Calculated properties

compound & space group & theory & result & measured \\
\hline
shandite-type Co$_3$Sn$_2$S$_2$ & - & rev-vdW-DF2 & spin magnetic moment of Co 0.35 μ_B & ordered moment = 0.28 μB (rhombohedral shandite, single crystal, for Co, 8 K, elastic neutron scattering) \\
Co2TiSi & Fm-3m & r2SCAN+D3 & spin magnetic moment of Co 1.16 μ_B; spin magnetic moment of Ti 0.11 μ_B & - \\
Na7Co2O6 & C2/c & PBE0 & spin magnetic moment of Co 2.76 μ_B; spin magnetic moment of O 0.31 μ_B & - \\
Co3S4 & Fd-3m & vdW-DF2 & spin magnetic moment of Co 1.66 μ_B & - \\
cubic Laves phase TaCo$_2$ & - & B3LYP & spin magnetic moment of Co 1.80 μ_B & - \\
columbite CoNb$_2$O$_6$ & - & B3LYP & spin magnetic moment of Co 2.61 μ_B & - \\
orthorhombic Co$_2$Si & - & rev-vdW-DF2 & spin magnetic moment of Co 0.33 μ_B & - \\
CoSb2O6 & P42/mnm & r2SCAN & spin magnetic moment of Co 2.57 μ_B & ordered moment = 3.3 μB (powder, for Co, neutron diffraction) \\
L21 Co$_2$TiAl & - & r2SCAN+D3 & spin magnetic moment of Co 1.07 μ_B & ordered moment = 0.35 μB (for Co) \\
Heusler Co2TiSn & Fm-3m & PBEsol & spin magnetic moment of Co 1.03 μ_B; spin magnetic moment of Ti 0.01 μ_B & ordered moment = 1.03 μB (for Co, Moment per Co) \\
L21 Co$_2$MnSn & - & PBE & spin magnetic moment of Co 0.99 μ_B; spin magnetic moment of Mn 3.16 μ_B & ordered moment = 0.75 μB (L2_1, for Co), ordered moment = 4 μB (L2_1, for Mn) \\
rock-salt CoO & - & optB86b-vdW & spin magnetic moment of Co 2.31 μ_B & ordered moment = 3.7 μB (rock salt, for Co) \\